Simulation summary

As measured, Ta3PbS6 (P63/mcm) has a band gap of 0 eV (a metal, no gap). DFT (LDA) gives Ta$_{3}$PbS$_{6}$ (No. 193) a computed band gap E$_{g}$ of 0.0 eV.